Simulation summary

crystal & symmetry & lab value & theory & theoretical band gap [eV] \\
\hline
NaMgBi & #129 & - & DFT-HSE06 & 0.7 \\
WO3 & P212121 & WO3 (P21/c): band gap 2.7 eV (n-type) & DFT-HSE06 & 3.4 \\
CsTe$_4$ & #14 & - & r²SCAN+rVV10 & 0.6 \\
thallium gallium ditelluride & #140 & band gap 0.84 eV (thermal gap from electrical transport) & HSE06 with spin-orbit coupling & 0.7 \\
ScPtCu & Cmcm & - & DFT-PBEsol & 0.0 \\
Cm$_3$Pd$_2$Ga$_5$Al$_4$ & #12 & - & DFT-r2SCAN & 0.0 \\
Ca$_2$ScAlO$_5$ & #46 & - & DFT-r2SCAN & 4.2 \\
CsAuO2 & Cmcm & - & DFT-HSE06 & 3.4 \\
Li$_2$SrAs$_2$ & #11 & - & HSEsol & 0.0 \\
CsInP$_2$ & #113 & - & DFT-HSE06 & 2.1 \\
lithium tetrahydroborate & #137 & - & DFT-HSE06 & 7.1 \\
MnNi$_3$Ge & #129 & - & DFT-PBE & 0.0 \\